crystal	symmetry	system	lab value	theory	volume per atom [Å3/atom]
Al4PAs3	P-4m2	+1% biaxial strain in the (001) plane	-	r²SCAN	22.5
Ba2NbO6Tl	I4/m, No. 87	-	-	rVV10	15.6
MgTe	R-3m, No. 166	+0.5% biaxial strain in the (0001) plane	unstrained MgTe (P63mc): volume = 32.42 Å³/atom (diffraction)	MACE-MPA-0+D3(BJ) (machine-learned potential)	32.3
Be4CdTe5	I-4m2, No. 119	+1.6% uniaxial strain along [001]	-	HSE06	24.8
BaInPdZn	R3m, No. 160	-	-	AM05	26.1
Ti4C5	I4/m	-	-	HSE06	11.0
Ti3VC2N2	R-3m	-	-	PET-OMat-S (machine-learned potential)	9.7
InMg	P4/mmm, No. 123	-	volume = 23.03 Å³/atom (diffraction)	HSE06	23.0
TaTi3S4Se4	P3m1	-	-	HSE06+D3(BJ)	19.4
Ni3AgN	Pm-3m	-1.5% biaxial strain in the (001) plane	-	r²SCAN	10.7
MoNiGa	I4mm	-	-	PBEsol	13.0
LaSF	R-3m	-	LaSF (P4/nmm): volume = 18.96 Å³/atom (diffraction)	SevenNet-0 (machine-learned potential)	23.3